{"compound": "BaCu2SnSe4", "space_group": "Ama2", "method": "r2SCAN+rVV10", "V/N [Å3/atom]": 26.1, "observed": "volume = 26.37 Å³/atom (298 K, diffraction)"}
{"compound": "Ti8Si", "space_group": "I4/mmm, tetragonal", "system": "(101) slab", "method": "DFT (r2SCAN)", "specific surface energy [J m-2]": 2.11}
{"compound": "scheelite-type SrMoO4", "method": "r2SCAN+rVV10", "minimum surface energy among terminations of the (001) plane [J m-2]": 0.669}
{"compound": "Hf3V2Ga6", "space_group": "Pmmn, orthorhombic", "method": "DFT (r2SCAN)", "bulk modulus [GPa]": 123}
{"compound": "La3CuSn2", "space_group": "Pnma, orthorhombic", "system": "(101) slab", "method": "r2SCAN+rVV10", "specific surface energy [J m-2]": 0.92}
{"compound": "BaCu2Te2", "space_group": "Pnma", "system": "neutral Cu vacancy, Cu-rich", "method": "DFT (r2SCAN)", "formation energy [eV]": -0.35}
{"compound": "rhombohedral Bi2Te3", "space_group": "R-3m, rhombohedral", "method": "hybrid DFT (HSE06)", "calculated min. direct gap [eV]": 0.66, "observed": "smallest direct gap = 0.18 eV"}
{"compound": "wurtzite-kesterite Ag2ZnSiS4", "method": "a fit to the RPA's screening (on r2SCAN's bands)", "inverse range of the dielectric screening [Å⁻¹]": 1.28}
{"compound": "Ca2Al2Sn2O9", "space_group": "Pbcn, orthorhombic", "system": "(001) slab", "method": "DFT (r2SCAN)", "specific surface energy [J m-2]": 1.45}
{"compound": "stannite Cu2BeSnS4", "method": "DFT (r2SCAN)", "r2SCAN-calculated ε_inf": 8.93}
{"compound": "BaCdSn3", "space_group": "I4mm, tetragonal", "system": "(100) slab", "method": "RPBE", "energy of hydrogen adsorption with the revised Perdew–Burke–Ernzerhof (RPBE) functional [eV]": 0.29, "OH adsorption energy (RPBE) [eV]": -0.24, "RPBE adsorption energy difference ΔE_H − ΔE_OH [eV]": 0.54}
{"compound": "perovskite NdCrO3", "method": "r2SCAN+U+rVV10", "remark": "4f moments left out", "maximum atomic magnetic moment μ_max [Bohr magnetons]": 2.36, "magnetization [T]": 0.00, "energy by which FM order is favored over the best competing order [meV per magnetic atom]": -50, "observed": "ordered moment = 2.55 μB (for Cr, 4.2 K)"}
{"compound": "reidite (ZrSiO4)", "space_group": "I4_1/a, tetragonal", "system": "neutral vacant oxygen site (Va_O), O-rich limit", "method": "hybrid DFT (HSE06)", "formation energy [eV]": 5.93}
{"compound": "T1-Mo5Si3", "method": "DFT (r2SCAN)", "average formation energy E_f for a vacancy set [eV]": 1.36}
{"compound": "Zr(HPO3)2", "space_group": "P-3m1", "method": "hybrid DFT (HSE06)", "calculated E_gap [eV]": 6.07}
{"compound": "TiV4W", "space_group": "F-43m, cubic", "system": "(210) slab", "method": "DFT (r2SCAN)", "specific surface energy [J m-2]": 2.82}
{"compound": "Y4BiS2", "space_group": "Cmcm, orthorhombic", "method": "r2SCAN+rVV10", "E_f [eV atom⁻¹]": -1.66}
{"compound": "Gd2WO6", "space_group": "P2_12_12_1, orthorhombic", "method": "r2SCAN+rVV10", "E_f [eV atom⁻¹]": -3.29, "observed": "Gd2WO6 (C2/c): formation enthalpy = -2824 kJ/mol"}
{"compound": "Zn3Ga2Se6", "space_group": "C2", "method": "r2SCAN+rVV10", "E_f [eV atom⁻¹]": -0.77}
{"compound": "barytocalcite Ba0.5Ca0.5CO3", "system": "(10-1) slab", "method": "r2SCAN+rVV10", "specific surface energy [J m-2]": 0.68}
{"compound": "Ba2LaTaO6", "space_group": "C2/m, monoclinic", "method": "hybrid DFT (HSE06)", "net spin moment [μB per atom]": 0.00}
{"compound": "antiperovskite Fe3RhN", "method": "DFT (r2SCAN)", "V/N [Å3/atom]": 11.3}
{"compound": "Ba2CuGe2O7", "space_group": "P-421m", "method": "DFT (r2SCAN)", "crystal elongation from the Wulff construction": 1, "Wulff shape flatness": 1.16, "fraction of the Wulff shape covered by the predominant {hkl} family [%]": 61, "weighted surface energy γ̄ (Wulff shape) [J m-2]": 0.74, "nanoparticle formation energy (size 5 nm) [eV atom⁻¹]": -2.086, "sphericity Ψ of the equilibrium particle shape": 0.93}
{"compound": "Zr2Cu2Ga3", "space_group": "Cmcm", "method": "DFT (r2SCAN)", "shear modulus G [GPa]": 77, "modulus of elasticity in tension [GPa]": 192}